Calculated properties

## ordered Sn2.5Ge0.5Pb2 (space group Imm2, orthorhombic)
PET-MAD-S 1.6 (machine-learned potential) results
B_0: 39 GPa

## Ba2TiFeO6 (space group P4/mmm)
PBEsol results
electronic DOS in a window of about ±0.2 eV centered on the Fermi energy: 0.170 states/eV per atom
DOS spin polarization near E_F: -41.11 %
VRH shear modulus G: 107.3 GPa
Hill-averaged Young's modulus: 264.1 GPa
C11: 275.6 GPa
C12: 102.2 GPa

## ZnGa2Se4 (zinc gallium selenide) (space group I-4, tetragonal), constrained to the ZnIn2Se4 lattice
PBE results
C33: 44.89 GPa
C44: 23.62 GPa
Poisson's ratio from the Hill-averaged bulk and shear moduli: 0.154
longitudinal sound velocity v_l (polycrystalline): 3.279 km s⁻¹
polycrystalline transverse sound velocity: 2.096 km s⁻¹
θ_D from elastic constants: 224.8 K

## hcp silver (space group P6_3/mmc, hexagonal), under biaxial strain of -2.4% in the (0001) plane
PBE+D3(BJ) results
average volume per atom: 16.4 Å³/atom
lab value: unstrained Ag (P63/mmc): volume 17.81 Å³/atom (diffraction)

## CoNiAl2 (space group P4/mmm, tetragonal)
MS2 results
electronic DOS in a window of about ±0.2 eV centered on the Fermi energy: 0.274 states/eV per atom
average Fermi velocity: 7.182 10⁵ m/s
DOS spin polarization near E_F: 25.63 %
highest spin moment of any atom: 1.024 μ_B

## VBrCl (space group Cm, monoclinic), uniaxial strain ε = +0.5% along [100]
MACE-MPA-0+D3(BJ) (machine-learned potential) results
remark: doubtful
average volume per atom: 23.1 Å³/atom

## ordered In0.8Al0.2Sb (space group R3m, rhombohedral)
PET-OMat-S (machine-learned potential) results
formation enthalpy: -0.11 eV/atom

## ordered Ge0.25Si0.75C (space group Pmm2, orthorhombic), at 4 GPa
LDA results
average volume per atom: 10.6 Å³/atom

## InGa2PBi2 (space group I-4m2, tetragonal), under biaxial strain of +3% in the (001) plane
PBEsol results
lattice parameter along the a axis: 4.450 angstrom
lattice parameter c: 18.17 angstrom
volumetric mass density: 6.492 g/cc
average nearest-neighbour interatomic distance: 2.643 angstrom
minimum first-shell distance around P: 2.518 angstrom
distance from phosphorus to the furthest atom in its first coordination sphere: 2.518 angstrom

## Mn2P2S3Se3 (space group R3, rhombohedral), under biaxial strain of +2% in the (0001) plane
rev-vdW-DF2 results
highest spin moment of any atom: 4.175 μ_B
strain energy: 6.123 meV/atom
mean in-plane stress (negative in compression): 2.307 GPa
lab value: unstrained MnPS1.5Se1.5 (alloy, layered rhombohedral, MnPSe3 type, R-3): ordered moment 4.37 μB (for Mn, 15 K, neutron magnetic PDF)

## SrFe2ZrO6 (space group P4/mmm, tetragonal), at 12 GPa
PW91+U results
magnetization M: 0.77 Bohr magnetons per atom

## Ba2VFeO5 (space group Cc)
PBE+U results
average volume per atom: 15.2 Å³/atom